anisotropic Eliashberg theory in r2SCAN predicts that RhAuZn2 (space group P4/mmm) has a superconducting temperature by anisotropic Eliashberg theory in r2SCAN of 0.0 K.

anisotropic Eliashberg theory in r2SCAN predicts that Zr4N3S (space group P6_3/mmc) has a superconducting temperature by anisotropic Eliashberg theory in r2SCAN of 4.3 K.

anisotropic Eliashberg theory in r2SCAN predicts that TiNb2CN2 (space group P-3m1) has a superconducting temperature by anisotropic Eliashberg theory in r2SCAN of 26.4 K.

anisotropic Eliashberg theory in r2SCAN gives LiPtTe (space group F-43m) a superconducting temperature by anisotropic Eliashberg theory in r2SCAN of 2.1 K.

anisotropic Eliashberg theory in r2SCAN gives La3PbN (space group Pm-3m) a superconducting temperature by anisotropic Eliashberg theory in r2SCAN of 2.2 K.

anisotropic Eliashberg theory in r2SCAN gives TiNb8Ga (space group R3m) a superconducting temperature by anisotropic Eliashberg theory in r2SCAN of 10.5 K.

anisotropic Eliashberg theory in r2SCAN predicts that Pd2AgH2 (space group P-3m1) has a superconducting temperature by anisotropic Eliashberg theory in r2SCAN of 1.7 K.

anisotropic Eliashberg theory in r2SCAN gives YNb4TcOs4 (space group P4/mmm) a superconducting temperature by anisotropic Eliashberg theory in r2SCAN of 2.7 K.

anisotropic Eliashberg theory in r2SCAN gives SrTl2 (space group P6_3/mmc) a superconducting temperature by anisotropic Eliashberg theory in r2SCAN of 0.0 K.

anisotropic Eliashberg theory in r2SCAN gives RaBaPt (space group R3m) a superconducting temperature by anisotropic Eliashberg theory in r2SCAN of 0.0 K.

anisotropic Eliashberg theory in r2SCAN predicts that LaDyAl4 (space group F-43m) has a superconducting temperature by anisotropic Eliashberg theory in r2SCAN of 11.3 K.

anisotropic Eliashberg theory in r2SCAN predicts that ZrTi2Ga4 (space group I4/mmm) has a superconducting temperature by anisotropic Eliashberg theory in r2SCAN of 0.7 K.

anisotropic Eliashberg theory in r2SCAN gives LiPdH (space group P-6m2) a superconducting temperature by anisotropic Eliashberg theory in r2SCAN of 0.9 K.

Experimentally, YB2C2 (P4/mbm) has a superconducting temperature of 1 K (by heat capacity, on a textured polycrystal). anisotropic Eliashberg theory in r2SCAN predicts that YB2C2 (space group P4/mbm) has a superconducting temperature by anisotropic Eliashberg theory in r2SCAN of 2.8 K.

anisotropic Eliashberg theory in r2SCAN gives BH (boron monohydride) (space group Fmmm) a superconducting temperature by anisotropic Eliashberg theory in r2SCAN of 0.0 K.

anisotropic Eliashberg theory in r2SCAN gives Cs2AgPbBr2Cl4 (space group I4/mmm) a superconducting temperature by anisotropic Eliashberg theory in r2SCAN of 0.2 K.

anisotropic Eliashberg theory in r2SCAN predicts that Tc2RuC (space group P-6m2) has a superconducting temperature by anisotropic Eliashberg theory in r2SCAN of 1.0 K.

Experimentally, PdH (phase not stated) has a superconducting temperature of 8.8 K (stoichiometric, zero pressure). anisotropic Eliashberg theory in r2SCAN gives PdH (space group F-43m) a superconducting temperature by anisotropic Eliashberg theory in r2SCAN of 0.3 K.

anisotropic Eliashberg theory in r2SCAN predicts that Y3Al2Si4 (space group P-6m2) has a superconducting temperature by anisotropic Eliashberg theory in r2SCAN of 3.9 K.

anisotropic Eliashberg theory in r2SCAN gives CaIrAl (space group Cmcm) a superconducting temperature by anisotropic Eliashberg theory in r2SCAN of 0.3 K.

anisotropic Eliashberg theory in r2SCAN predicts that Nb3B4 (space group Immm) has a superconducting temperature by anisotropic Eliashberg theory in r2SCAN of 0.3 K.

anisotropic Eliashberg theory in r2SCAN predicts that LaOs2B2 (space group Fddd) has a superconducting temperature by anisotropic Eliashberg theory in r2SCAN of 0.0 K.

anisotropic Eliashberg theory in r2SCAN predicts that LaIrSi2P (space group I4mm) has a superconducting temperature by anisotropic Eliashberg theory in r2SCAN of 1.9 K.

anisotropic Eliashberg theory in r2SCAN gives Tb3As2S (space group Immm) a superconducting temperature by anisotropic Eliashberg theory in r2SCAN of 0.0 K.